Calculations on CaTiO$_{3}$ (calcium titanium trioxide) (space group R$\bar{3}$) with DFT (r2SCAN) yield an electron polaron level depth (E$_{CBM}$ − ε$_{pol}$) of 1.64 eV, an E$_{ST}$ (electron) of 0.70 eV and an energy level below the CBM of an electron self-trapped on Ti of 1.64 eV.

With DFT (r2SCAN), we obtain for the (110) surface of antiperovskite Nd3InN (space group Pm-3m) a surface energy σ of 1.2 J/m2.

Calculations on Au$_{2}$SnO$_{3}$ (space group P2$_{1}$2$_{1}$2$_{1}$) with DFT (r2SCAN) yield a volumetric mass density of 9.90 g/cm3, a ΔE vs. competing phases of 370 meV/atom and an E$_{coh}$ per atom of 3.67 eV per atom.

With DFT (r2SCAN), we obtain for the (10$\bar{1}$2) surface of 4H-carborundum (space group P6$_{3}$mc) (remark: may be polar) a surface energy σ of 3.6 J/m2. Experimentally, SiC (phase not stated) has a mean surface energy of 2.8 J/m² (ceramic).

With r²SCAN+rVV10, we obtain for Cd$_{3}$Ga$_{2}$Te$_{6}$ (space group C2) a volumetric mass density of 5.71 g/cm3, a ΔE vs. competing phases of 18 meV/atom and an E$_{coh}$ per atom of 2.73 eV per atom.

With DFT (r2SCAN), we obtain for a germanium interstitial in Ta$_{6}$CN$_{2}$ (space group P$\bar{3}$1m) a binding energy for single-Ge insertion of -5.19 eV, a volume change on inserting one Ge atom of 17.8 Å3 and a ΔM$_{tot}$ of the cell on adding one Ge atom of 0.00 μ_B.

With hybrid DFT (HSE06), we obtain for zinc-blende magnesium monosulfide a calculated VBM–CBM gap of 4.5 eV.

With the study of a defect (r²SCAN+rVV10, against HSE06's band edges), we obtain for interstitial Cu in Cu2ZnSnTe2Se2 (space group C2) a defect formation energy at mid-gap under the most favorable growth conditions of 0.94 eV and a ΔE$_{f}$ of the interstitial (E$_{F}$ at mid-gap, μ of the pure element) of 0.94 eV.

Calculations on the (110) surface of Ba$_{3}$ZnON$_{2}$ (space group P4/mmm) (sites: 1) with the study of adsorption in the RPA (on RPBE's orbitals and r²SCAN+rVV10's structures) yield a CO adsorption energy (RPA) of -1.36 eV.

Calculations on Bi$_{24}$RhAs$_{7}$S$_{48}$ (space group P1) with r²SCAN+rVV10 yield an atomic volume of 25 Å^3/atom.

With G0W0 with spin-orbit coupling, we obtain for cubic zirconium tungstate (space group P2$_{1}$3) a calculated VBM–CBM gap of 6.0 eV. As measured, it has an optical gap of 4.0 eV (at an unstated temperature).

With r²SCAN+rVV10, we obtain for La$_{3}$Ir$_{4}$Ge$_{4}$ (space group Immm) a crystal elongation from the Wulff construction of 1.07, a particle flatness (Wulff model) of 1.049, a weighted surface energy of the Wulff shape of 1.51 J/m2, an E$_{f}$ of a 5 nm nanoparticle of -0.673 eV per atom and a sphericity of the Wulff shape of 0.95.

With DFT (r2SCAN), we obtain for Ru5Rh4 (space group I4/mmm) a magnetic moment of 0.0 Bohr magnetons per atom.

With DFT (r2SCAN), we obtain for Lu$_{2}$FeCo$_{2}$ (space group Immm) a maximum local magnetic moment of 2.75 μ_B, a saturation magnetisation μ_0M_s of 0.00 T, a magnitude of the spin polarisation of the Fermi-level density of states of 0.00 % and an energy of the lowest non-ferromagnetic order relative to the ferromagnetic state of -33 meV per magnetic atom.

Calculations on β-lithium orthophosphate with hybrid DFT (HSE06) yield a calculated E$_{g}$ (direct) of 8.13 eV. When Li3PO4 (γ, Pnma) is measured, the band gap is 8.0 eV (single crystal).

Calculations on KLa$_{12}$Ag$_{3}$Ge$_{4}$S$_{28}$ (space group P3) with r²SCANh yield a magnetic moment of 0.0 Bohr magnetons per atom.

Calculations on Co$_{3}$CuGa$_{4}$ (space group Pmmm) with DFT (r2SCAN) yield a volumetric mass density of 8.89 g/cm3, a ΔE vs. competing phases of 41 meV/atom, an E$_{coh}$ per atom of 3.82 eV per atom and a Fermi-level density of states of 0.26 per eV per atom.

With DFT (r2SCAN), we obtain for pyrochlore Tb$_{2}$Zr$_{2}$O$_{7}$ an atomic volume of 13 Å^3/atom.

With DFT (r2SCAN), we obtain for the (100) surface of PrScS$_{3}$ (space group Pnma) a surface energy σ of 0.8 J/m2.

With DFT (r2SCAN), we obtain for the (10$\bar{1}$7) surface of CaHf$_{4}$N$_{5}$ (space group R$\bar{3}$m) a surface energy σ of 1.7 J/m2.

With DFT (r2SCAN), we obtain for a neutral O vacancy in ZnRu4O10 (space group P42/mnm) a change in net spin moment caused by a single vacancy of 0.47 μ_B.

Calculations on NdGaSb$_{2}$ (space group I$\bar{4}$2d) with r²SCAN+rVV10 yield a volumetric mass density of 7.19 g/cm3, a ΔE vs. competing phases of 44 meV/atom and a Fermi-level density of states of 0.22 per eV per atom. Measurements on NdGaSb2 (tetragonal, I41/amd) find a density of 7.209 g/cm³ (single crystal, calculated from X-ray cell).

Calculations on the (01-18) surface of Hg2In2Te (space group R-3m) with r²SCAN+rVV10 yield a workfunction of 4.0 eV.

With DFT (r2SCAN), we obtain for the (113) surface of Pd4Ge (space group P-1) a surface energy σ of 1.4 J/m2.